Computed values

| crystal | space group | experiment | functional | cell volume per atom [A^3/atom] |
|---|---|---|---|---|
| Nb$_{2}$CAs MAX phase | - | - | revPBE | 14.6 |
| CuRb$_{2}$Cl$_{4}$ | Cmce, orthorhombic | volume 28.70 Å³/atom (diffraction) | DFT (PBEsol) | 27.4 |
| rock-salt LaP | Fm-3m | volume 27.18 Å³/atom (diffraction) | SCAN | 27.9 |
| ReCl$_{3}$ | R-3m, rhombohedral | volume 26.13 Å³/atom (diffraction) | PET-OMat (a learned potential that was trained on PBE), at its own relaxed structure and not DFT's | 30.1 |
| L12 Pt$_{3}$Lu | Pm-3m, cubic | volume 16.33 Å³/atom (diffraction) | B3LYP | 17.5 |
| rock-salt EuTe | Fm-3m | volume 35.68 Å³/atom (diffraction) | PBE+D3 | 33.1 |
| La2Zr2O7 | Fd-3m | volume 14.35 Å³/atom (diffraction) | PBE+D3 | 14.3 |
| ZrSeS | P3m1, trigonal | - | DFT-LDA | 22.3 |
| perovskite MgKF$_{3}$ | - | volume 12.70 Å³/atom (diffraction) | SCAN | 12.4 |
| CrF$_{3}$ | R-3c, rhombohedral | - | r²SCAN0 | 11.8 |
| rhodochrosite (manganese carbonate) | - | volume 10.29 Å³/atom (295 K, diffraction) | r²SCANh | 10.2 |
| ScNdO$_{3}$ | Pnma, orthorhombic | volume 12.91 Å³/atom (diffraction) | LAK | 13.3 |